{"compound": "C10H12S3", "space_group": "C2/m", "method": "HSE06", "calculated electronic band gap [eV]": 2.7}
{"compound": "Tutton salt Tl2Zn(SeO4)2·6H2O", "method": "HSE06", "calculated electronic band gap [eV]": 5.4}
{"compound": "Sc3BiSb2", "space_group": "Immm, no. 71", "method": "r2SCAN+rVV10", "calculated electronic band gap [eV]": 0.0}
{"compound": "DySCl", "space_group": "P2_1/c, no. 14", "method": "HSE06", "remark": "4f levels left out", "calculated electronic band gap [eV]": 3.8}
{"compound": "RbMg2Cd2As3", "space_group": "R-3m, no. 166", "method": "HSE06", "calculated electronic band gap [eV]": 0.8}
{"compound": "Pb9(ClO4)2F16", "space_group": "R-3, no. 148", "method": "HSE06", "calculated electronic band gap [eV]": 6.1}
{"compound": "C12H16N2O4", "space_group": "P-1, no. 2", "method": "r2SCAN+rVV10", "calculated electronic band gap [eV]": 1.9}
{"compound": "BaYCo4O7", "space_group": "Cmc2_1, no. 36", "method": "HSE06", "calculated electronic band gap [eV]": 2.2}
{"compound": "BaSrOTe", "space_group": "Cmcm, no. 63", "method": "HSE06", "calculated electronic band gap [eV]": 3.0}
{"compound": "Pr4O4(AsO4)Br", "space_group": "P4_2/m, no. 84", "method": "HSE06", "remark": "4f levels left out", "calculated electronic band gap [eV]": 5.6}
{"compound": "Mg2Co6C", "space_group": "Fm-3m", "method": "HSE06", "calculated electronic band gap [eV]": 0.0}
{"compound": "LaPd2ZnGa", "space_group": "I-4m2, no. 119", "method": "r2SCAN", "calculated electronic band gap [eV]": 0.0}
{"compound": "Hf(SeO3)2", "space_group": "R3, no. 146", "method": "HSE06", "calculated electronic band gap [eV]": 5.2}
{"compound": "CsSnI2Cl", "space_group": "Cm, no. 8", "method": "HSE06", "calculated electronic band gap [eV]": 0.7}
{"compound": "Ba2IrO4", "space_group": "I4_1/acd, no. 142", "measured": "Ba2IrO4 (I4/mmm): band gap = 0.11 eV (film, 295 K, optical absorption edge)", "method": "HSE06", "calculated electronic band gap [eV]": 0.0}
{"compound": "In6AsO12", "space_group": "R-3", "method": "r2SCAN", "calculated electronic band gap [eV]": 0.0}